First-principles data

Within HSE06@PBE, LaLuY2O6 in P3m1, No. 156 (-2.25% (0001) biaxial strain) is found to have a calculated Eg^dir of 6.225 eV.
In3Sb in Pmm2 (-3.6% biaxial strain in the (100) plane, other dimensions held) was studied in PBEsol, where its mean in-plane stress σ∥ (positive = tensile) equals -4.584 GPa.
Within PBE, NiCu in Cmmm, No. 65 is found to have a calculated VBM–CBM gap of 0.00 eV.
Within PBE, B3As3N8 in Pm, No. 6 is found to have an average nearest-neighbor distance at the 4-coordinate As site of 1.821 Å.
Within EAM (force field), FePdPt2 in Pmmm, No. 47 (applied [010]–[100] shear of +1.5%) is found to have an E_strained − E_unstrained of 0.978 meV atom⁻¹ and a shear stress τ of 1.507 GPa.
MgCd3Zn2Te6 in P3m1, No. 156 was studied in PET-OMat-S (machine-learned potential), where its E_form equals -0.52 eV atom⁻¹.
Within optB86b-vdW, galena (PbS) in Fm-3m (+1.5% biaxial strain in the (001) plane) is found to have an E_strained − E_unstrained of 5.114 meV atom⁻¹ and a mean in-plane stress σ∥ (positive = tensile) of 2.108 GPa.
RbLiNb2O6 in R32 was studied in PBEsol, where its directional harmonic mean hole mass ⟨1/mh*⟩⁻¹ equals 1.894 m_0.
Within r²SCAN, ordered Ga0.125Al0.875P in Pm, No. 6 (+2% uniaxial strain parallel to [010]) is found to have a calculated Eg^dir of 1.903 eV.
Within GFN1-xTB (tight binding), spinel ZnGa2O4 in Fd-3m, No. 227 (+3% uniaxial strain parallel to [111]) is found to have an E_strained − E_unstrained of 3.948 meV atom⁻¹ and a uniaxial stress σ (positive in tension) of 3.545 GPa.
Within r²SCAN, ZnCu2WO4 in P4/mmm, No. 123 is found to have a near-Fermi-level density of states (DOS, window half-width ≈ 0.2 eV) of 0.493 states/eV per atom.
WSSe in R3m, No. 160 was studied in r²SCAN+rVV10, where its calculated VBM–CBM gap equals 0.94 eV. Experiment gives WSSe (R3m) an optical gap of 1.77 eV (film, 1 layer, 295 K, micro-photoluminescence peak).